r²SCAN, for the best-conducting or the mean polarisation gives Al₂BaSi₂ (space group Cmcm) a lowest plasmon energy for the most conductive or the average polarisation of 12.68 eV.
at 1550 nm, r²SCAN carried to HSE06's gap by Miller's rule gives lithium tetrabromozincate (space group Pmn2₁) (wavelength: 1550) a maximum phase-matched d_eff at 1550 nm of 0.09 pm/V, a phase-matched figure of merit d_eff²/n³ at 1550 nm of 0.00 pm²/V², an orientationally averaged second-order non-linear coefficient d for a 1550 nm pump of 0.54 pm/V and a largest second-harmonic d coefficient for all-parallel polarisations at a fundamental wavelength of 1550 nm of 0.97 pm/V.
r²SCAN+rVV10 predicts that KNa₂O₄P (space group Pmn2₁) has a magnetic moment of 0.00 μB per atom.
a learned potential, harmonic, on a structure that the potential relaxed and DFT didn't predicts that LiIrH3 (space group Pm-3m) (element: H) has a minimum optical mode frequency at Γ from a machine-learning force field (MLFF, imaginary modes negative) of 198 cm^-1, a highest Γ-point phonon frequency without LO-TO splitting (machine-learning potential) of 1847 cm^-1, a phonon ω_min over cell-doubling q (ML potential, < 0 if imaginary) of -283 cm^-1, a frequency of the most unstable phonon mode with a machine-learned interatomic potential (negative, or 0 if all modes are stable) of -283 cm^-1 and a maximum phonon frequency (machine-learning potential) of 2272 cm^-1.
r2SCAN meta-GGA predicts that CaNi₂Si (space group Pnma) has a magnetic moment of 0.00 μB per atom.
r2SCAN meta-GGA predicts that In₅Th₃ (space group Cmcm) has a formation energy from the elements of -0.49 eV per atom.
Boltzmann equation in r²SCAN gives Ba8CaTe3O18 (space group P21/c) (temperature: 300) an average frequency-normalised phonon broadening at 300 K at the r2SCAN level of 3.9 % and a proportion of the phonon thermal conductivity due to interband tunnelling at 300 K in r2SCAN of 54 %.
r²SCAN+rVV10 gives Cl₆Pb₂Sn (space group P6̄2m) a magnetic moment of 0.00 μB per atom.
r²SCAN+rVV10 predicts that ClSeTl₃ (space group R3c) has a formation energy from the elements of -0.58 eV per atom.
r2SCAN meta-GGA gives rubidium hexafluorotitanate(IV) (space group P6₃mc) an average volume per atom of 16.7 Å³ per atom.
r2SCAN meta-GGA gives CaFe2O4-type strontium yttrate an ε(0) of 18.7. As measured, SrY2O4 (Pnma) has a static permittivity of 15.4 (polycrystal, microwave measurement at 11 GHz).
DFT (PBEsol) predicts that Ag₂BaSbSn (space group I4mm) has a volumetric mass density of 7.54 g/cm3 and a DOS at EF of 0.28 per eV per atom.
r²SCAN+rVV10 predicts that Ac₅KS₆Te₆ (space group Pmm2) has a volumetric mass density of 6.71 g/cm3, an energy relative to the most stable decomposition products of 1 meV/atom, a cohesive energy of 4.82 eV per atom and a DOS at EF of 0.15 per eV per atom.
r²SCAN+rVV10 predicts that LiSn (space group I41/amd) has an average volume per atom of 20.8 Å³ per atom. In experiments on LiSn (P2/m), the volume is 20.53 Å³/atom (diffraction).
r2SCAN meta-GGA gives Cd₃Pt₂Sr (space group P6/mmm) (spin-restricted) a calculated Eg of 0.00 eV.
HSE06 hybrid DFT predicts that AuCl₃K (space group I4/m) has a calculated Eg of 0.70 eV.
r²SCAN+rVV10 predicts that IrKTe₂ (space group R3̄m) has an average volume per atom of 27.6 Å³ per atom.
Boltzmann equation in r²SCAN predicts that ordered Ba₀.₂₅Sr₀.₇₅Cu₂O₄ (space group Cmmm) (temperature: 300) has an isotropic average of the lattice thermal conductivity tensor at 300 K (Boltzmann transport, r2SCAN meta-GGA) of 10.71 W m⁻¹ K⁻¹, a lattice thermal conductivity along the least conductive direction at 300 K (r2SCAN) of 2.52 W m⁻¹ K⁻¹, a ratio of the largest to the smallest principal lattice thermal conductivity at 300 K calculated with r2SCAN of 10.4 and an average frequency-normalised phonon broadening at 300 K at the r2SCAN level of 1.8 %.
r²SCAN+rVV10 gives AuLiTe (space group F4̄3m) an elastic shear modulus of 20.6 GPa and a Young's modulus of 55.7 GPa.
r2SCAN meta-GGA predicts that Al₂Au₂Mg (space group P3̄m1) has a formation energy from the elements of -0.49 eV per atom.
r²SCAN+rVV10 predicts that BaH₄Pt (space group P4/m) has an average volume per atom of 13.8 Å³ per atom.
rev-vdW-DF2 predicts that Mo₄Nb₅Pd (space group P4/mmm) has a volumetric mass density of 9.53 g/cm3 and a DOS at EF of 0.97 per eV per atom.
r²SCAN with independent particles and r²SCAN's gap gives KNaPdTe₂ (space group Cmc2₁) (gap: own, wavelength: 2000, thickness: 500) an ion-clamped dielectric constant within the independent-particle approximation (IPA) of 8.66.
r²SCAN, of the electrons alone, at long wavelengths gives NaInGe2O6 (space group C2/c) an index of refraction (n) of 1.809 and a double refraction of 0.007.
Boltzmann equation in r²SCAN+U predicts that MnF4 (space group I-42d) (temperature: 300) has a ratio of maximum to minimum directional lattice thermal conductivity at 300 K from the Boltzmann transport equation with r2SCAN+U of 1.34, an average phonon linewidth-to-frequency ratio at 300 K from the Boltzmann transport equation with r2SCAN+U of 5.5 % and a relative contribution of phonon coherences to the lattice thermal conductivity at 300 K (BTE, r2SCAN+U) of 51 %.
r2SCAN meta-GGA gives NaPd3HgS2 (space group R-3m) a formation energy from the elements of -0.51 eV per atom.
r2SCAN meta-GGA predicts that CdO₂₄Sb₂Sn₉ (space group P2) has an average volume per atom of 11.9 Å³ per atom.
HSE06 hybrid DFT predicts that As₂Mg₂Zn (space group P3m1) has a magnetic moment of 0.00 μB per atom.
r2SCAN meta-GGA predicts that HLiO₂Pb (space group Pmn2₁) has a magnetic moment of 0.00 μB per atom.
r2SCAN meta-GGA gives delafossite copper scandium oxide (space group R3̄m) an average volume per atom of 12.7 Å³ per atom. In experiments on it, the volume is 12.75 Å³/atom (diffraction).
r2SCAN meta-GGA predicts that WMoO6 (space group Pm) has an ε∞ of 5.03.
r2SCAN meta-GGA gives IrScSn (space group P6̄2m) a transparency bandwidth above the lowest plasmon energy of 0.00 eV, a photon-energy span of the hyperbolic band of 0.23 eV, a chroma in the L*a*b* color space of 1, a CIELAB lightness of 74, an a* value of -1 and a color coordinate b* of -1.